Calculated properties

RPBE run on Ca2CuO2Br2 (I4/mmm), 2D sheet, layer number N = 1 finished: calculated electronic band gap = 0.0 eV
GLLB-SC run on anatase-type ZrO2, (110) slab, thickness t = 4.2 Å finished: calculated electronic band gap = 5.8 eV; vs measured: bulk ZrO2 (phase not stated): band gap 5.8 eV (indirect)
PBE0@PBE run on InAl2N3 (Cmc21), (110) slab, thickness t = 4.9 Å finished: calculated electronic band gap = 2.8 eV
PBE run on Zn4Sn2SiGeN8 (P1) finished: calculated electronic band gap = 1.3 eV
PBEsol run on Cu2NI (C2), (100) slab, thickness t = 4.7 Å finished: calculated electronic band gap = 0.4 eV
HSE06@PBE run on Ga8Se5Te2S, 2D sheet finished: calculated electronic band gap = 2.5 eV
r2SCAN run on ordered Al0.5In0.5N (P-4m2) finished: calculated electronic band gap = 1.5 eV; vs measured: Al0.5In0.5N (alloy, wurtzite, P63mc): optical gap 2.56 eV (film, sputtered on sapphire, degenerate n-type 10^20-10^21 cm-3, Burstein-Moss shifted)
PBE run on antifluorite Rh2P finished: calculated electronic band gap = 0.0 eV; vs measured: band gap 0 eV (C1, a metal, no gap)
WC run on TiSiO4 (I41md) finished: calculated electronic band gap = 1.6 eV
r2SCANh run on KAgSb2S4 (C2) finished: calculated electronic band gap = 1.7 eV
PBE run on Cd2SnO4, slab model of the (010) surface, about 10 Å thick, with zinc in place of the outermost cadmium finished: calculated electronic band gap = 1.0 eV
HSE06@PBE run on rhombohedral Bi2Se3 (R-3m), sheet, 1 layer finished: calculated electronic band gap = 1.4 eV; vs measured: Bi2Se3 (tetradymite-type layered, R-3m): optical gap 0.82 eV (few layers, film, 2 layers, optical absorption)
HSE06 run on AlN (Fm-3m), (110) slab, thickness t = 5.7 Å finished: calculated electronic band gap = 2.0 eV; vs measured: bulk AlN (wurtzite, P63mc): band gap 6.3 eV (298 K)
HSE06@PBE run on KNaTe (Pnma) finished: calculated electronic band gap = 2.7 eV
HSE06@PBE run on zinc-blende InP, (110) slab, thickness t = 6.3 Å finished: calculated electronic band gap = 1.3 eV; vs measured: bulk InP (zincblende, F-43m): band gap 1.34 eV (300 K, direct)
PBE+D3(BJ) run on CsGaS2-mC16 (C2/c) finished: calculated electronic band gap = 3.0 eV